Simulation summary

Q: What does HSE06 give for delta-Y2S3 (single point on the r2SCAN geometry)?
A: The calculated band gap is 2.38 eV.
As measured, it has a band gap of 2.58 eV (monoclinic).

Q: What does SCAN give for perovskite MgKF3 (Pm-3m, #221) (remark: without LO-TO splitting)?
A: The highest zone-center phonon frequency is 498 cm⁻¹.
In the lab, it shows a highest zone-centre phonon of 457 cm⁻¹ (at room temperature, by far-infrared reflectivity, on a single crystal).